First-principles data

Within r2SCAN, ScPdAu (I4mm) is found to have an atomic volume of 17.6 Å³ per atom.

triclinic C16H13NO2 (P-1) was studied in r2SCAN+rVV10, where its atomic volume equals 9.1 Å³ per atom. In the lab, C16H13NO2 (P-1) shows a volume of 8.84 Å³/atom (150 K, diffraction).

Within r2SCAN+rVV10, RaSnS3 (Pnma) is found to have an atomic volume of 25.6 Å³ per atom.

eta-carbide W4Fe2C was studied in r2SCAN, where its atomic volume equals 13.0 Å³ per atom.

Within r2SCAN+rVV10, LaInGeSe4 (P21) is found to have an atomic volume of 28.4 Å³ per atom.

Within r2SCAN, orthorhombic La5NiIn2 (Pbam) is found to have an atomic volume of 31.6 Å³ per atom.

hexagonal CaMgIr (P-62m) was studied in r2SCAN, where its atomic volume equals 20.6 Å³ per atom.

Within r2SCAN, monoclinic CaHClF2 (P21/m) is found to have an atomic volume of 13.1 Å³ per atom.

orthorhombic NbMnCoIr (Pmmm) was studied in r2SCAN, where its atomic volume equals 14.5 Å³ per atom.

Within r2SCAN, Rb2PbU3O12 (R-3m) is found to have an atomic volume of 19.1 Å³ per atom.

Within r2SCAN+U, monoclinic CuZn2Ta2O8 (C2/c) is found to have an atomic volume of 11.2 Å³ per atom.

hexagonal Hf2Ta3Ru (P63/mmc) was studied in r2SCAN, where its atomic volume equals 18.9 Å³ per atom.

Cs3NaOs2O9 (P63/mmc) was studied in r2SCAN, where its atomic volume equals 17.1 Å³ per atom.

Within r2SCAN, orthorhombic PbTiO3 (Imma) is found to have an atomic volume of 12.2 Å³ per atom. Experiment gives PbTiO3 (P4mm) a volume of 12.66 Å³/atom (90 K, diffraction).

Within r2SCAN, NbV5Ga2 (Pbam) is found to have an atomic volume of 14.1 Å³ per atom.

cubic Rh2AgSn (Fm-3m) was studied in r2SCAN, where its atomic volume equals 15.9 Å³ per atom.

Within r2SCAN, tetragonal Ba2GdO3Br (P4/nmm) is found to have an atomic volume of 21.8 Å³ per atom.

NdMn6Sn6 (Immm) was studied in r2SCAN, where its atomic volume equals 19.9 Å³ per atom.

hexagonal Zr6InSb2 (P-62m) was studied in r2SCAN, where its atomic volume equals 22.9 Å³ per atom.

Ti2V3Mo4 (P-3m1) was studied in r2SCAN, where its atomic volume equals 14.9 Å³ per atom.

Within r2SCAN+U, cubic Ba2BiNiO6 (Fm-3m) is found to have an atomic volume of 13.9 Å³ per atom.

orthorhombic AgGa4Te7 (Pmn21) was studied in r2SCAN+rVV10, where its atomic volume equals 34.4 Å³ per atom.

monoclinic MnIn2Cr2S6 (C2/m) was studied in r2SCAN, where its atomic volume equals 19.5 Å³ per atom.

tetragonal Sr2Pd3AuSn4 (P-4m2) was studied in r2SCAN, where its atomic volume equals 23.7 Å³ per atom.